- perovskite AlTi3C: DFT (PBEsol) (remark: without LO-TO splitting) highest optical phonon frequency at Γ 709 cm⁻¹
- trigonal CuGaS2 (P3m1, trigonal): DFT-LDA (remark: without LO-TO splitting) highest optical phonon frequency at Γ 403 cm⁻¹ [experiment: CuGaS2 (chalcopyrite, I-42d): highest zone-centre phonon = 372 cm⁻¹ (Raman spectroscopy)]
- zinc-blende BP: DFT (PBEsol) (remark: without LO-TO splitting) highest optical phonon frequency at Γ 812 cm⁻¹ [experiment: highest zone-centre phonon = 794 cm⁻¹ (zinc blende, 300 K, Raman scattering)]
- cubic ReO3 (Pm-3m), -2.25% uniaxial strain along [110]: DFT (PBEsol) (remark: without LO-TO splitting) highest optical phonon frequency at Γ 752 cm⁻¹
- wurtzite ZnO, P = 2 GPa: DFT (PBEsol) (remark: without LO-TO splitting) highest optical phonon frequency at Γ 542 cm⁻¹ [experiment: ZnO (P63mc) at ambient pressure: highest zone-centre phonon = 551.7 cm⁻¹ (single crystal, 10 K, inelastic neutron scattering)]
- NaHg2 (P6/mmm): PET-OMAD-S (machine-learned potential) (remark: without LO-TO splitting) highest optical phonon frequency at Γ 128 cm⁻¹
- tetragonal CuRuTa2 (I4/mmm, tetragonal): r2SCAN meta-GGA (remark: without LO-TO splitting) highest optical phonon frequency at Γ 223 cm⁻¹
- Cu2ZnGeTe4 (I-42m): DFT (PBEsol) (remark: without LO-TO splitting) highest optical phonon frequency at Γ 222 cm⁻¹
- trigonal IrRu2 (P-3m1, trigonal): DFT (PBEsol) (remark: without LO-TO splitting) highest optical phonon frequency at Γ 248 cm⁻¹
- Ca2N (R-3m): PET-OMAD-S (machine-learned potential) (remark: without LO-TO splitting) highest optical phonon frequency at Γ 405 cm⁻¹
- tetragonal ZnLiSb (P4/nmm, tetragonal): SevenNet-0 (machine-learned potential) (remark: without LO-TO splitting) highest optical phonon frequency at Γ 238 cm⁻¹
- tetragonal NiAlBN (P4/nmm, tetragonal): DFT (PBEsol) (remark: without LO-TO splitting) highest optical phonon frequency at Γ 1374 cm⁻¹
- chalcopyrite LiGaTe2 (I-42d), at 2 GPa: PET-OMAD-S (machine-learned potential) (remark: without LO-TO splitting) highest optical phonon frequency at Γ 374 cm⁻¹ [experiment: LiGaTe2 (I-42d) at ambient pressure: highest zone-centre phonon = 340 cm⁻¹ (Raman and infrared spectra)]
- CaZnSe2 (P3m1): DFT (PBEsol) (remark: without LO-TO splitting) highest optical phonon frequency at Γ 235 cm⁻¹
- B1 LiCl, (110) in-plane biaxial strain of -1.5%: DFT (PBEsol) (remark: without LO-TO splitting) highest optical phonon frequency at Γ 243 cm⁻¹ [experiment: LiCl (Fm-3m): highest zone-centre phonon = 201 cm⁻¹ (film, far-infrared transmission)]
- orthorhombic WVN2 (Imm2, orthorhombic): DFT (PBEsol) (remark: without LO-TO splitting) highest optical phonon frequency at Γ 653 cm⁻¹
- half-Heusler SnInLi: PET-OMAD-S (machine-learned potential) (remark: without LO-TO splitting) highest optical phonon frequency at Γ 220 cm⁻¹
- fluorite-type CoSi2: MACE-MPA-0 (machine-learned potential) (remark: without LO-TO splitting) highest optical phonon frequency at Γ 316 cm⁻¹
- β-AgI: GFN1-xTB (tight binding) (remark: without LO-TO splitting) highest optical phonon frequency at Γ 144 cm⁻¹ [experiment: AgI (P63mc): highest zone-centre phonon = 112 cm⁻¹ (nanostructure, Raman scattering)]
- hexagonal CuS (P63/mmc, hexagonal): PET-OMat-S (machine-learned potential) (remark: without LO-TO splitting) highest optical phonon frequency at Γ 252 cm⁻¹ [experiment: CuS (hexagonal covellite, P63/mmc): highest zone-centre phonon = 474.6 cm⁻¹ (powder, nanostructure, Raman spectroscopy)]
- hexagonal Lu (P63/mmc, hexagonal), P = 4 GPa: r2SCAN meta-GGA (remark: without LO-TO splitting) highest optical phonon frequency at Γ 142 cm⁻¹
- CsCl-type CdLa, P = 1 GPa: PET-OMAD-S (machine-learned potential) (remark: without LO-TO splitting) highest optical phonon frequency at Γ 104 cm⁻¹
- cubic CdO (Fm-3m, cubic), P = 2 GPa: DFT (PBEsol) (remark: without LO-TO splitting) highest optical phonon frequency at Γ 272 cm⁻¹ [experiment: CdO (rocksalt, Fm-3m) at ambient pressure: highest zone-centre phonon = 262 cm⁻¹ (infrared measurements)]
- zinc-blende ZnSe (F-43m, cubic), (111) in-plane biaxial strain of -1%: DFT (PBEsol) (remark: without LO-TO splitting) highest optical phonon frequency at Γ 217 cm⁻¹ [experiment: unstrained ZnSe (zinc blende, F-43m): highest zone-centre phonon = 205 cm⁻¹ (powder, 300 K, Raman scattering)]
- tetragonal AlIn2As2Sb (I-4m2, tetragonal): DFT (PBEsol) (remark: without LO-TO splitting) highest optical phonon frequency at Γ 322 cm⁻¹
- delafossite AlCuO2 (R-3m, rhombohedral), P = 2 GPa: DFT (PBEsol) (remark: without LO-TO splitting) highest optical phonon frequency at Γ 763 cm⁻¹ [experiment: AlCuO2 (rhombohedral delafossite, R-3m) at ambient pressure: highest zone-centre phonon = 767.2 cm⁻¹ (Raman spectroscopy)]
- tetragonal InBP2 (P-4m2, tetragonal): DFT-LDA (remark: without LO-TO splitting) highest optical phonon frequency at Γ 644 cm⁻¹
- tetragonal Li2CAs2 (I4/mmm, tetragonal): DFT-LDA (remark: without LO-TO splitting) highest optical phonon frequency at Γ 1066 cm⁻¹
- tetragonal YPS4 (I-4, tetragonal): r2SCAN meta-GGA (remark: without LO-TO splitting) highest optical phonon frequency at Γ 550 cm⁻¹
- LiBeP (P4/nmm): DFT (PBEsol) (remark: without LO-TO splitting) highest optical phonon frequency at Γ 625 cm⁻¹
- cubic Al3Zr (Pm-3m, cubic), in the ZrIr3 lattice: DFT-LDA (remark: without LO-TO splitting) highest optical phonon frequency at Γ 390 cm⁻¹
- alpha-Ti (P63/mmc), at 10 GPa: DFT (PBEsol) (remark: without LO-TO splitting) highest optical phonon frequency at Γ 241 cm⁻¹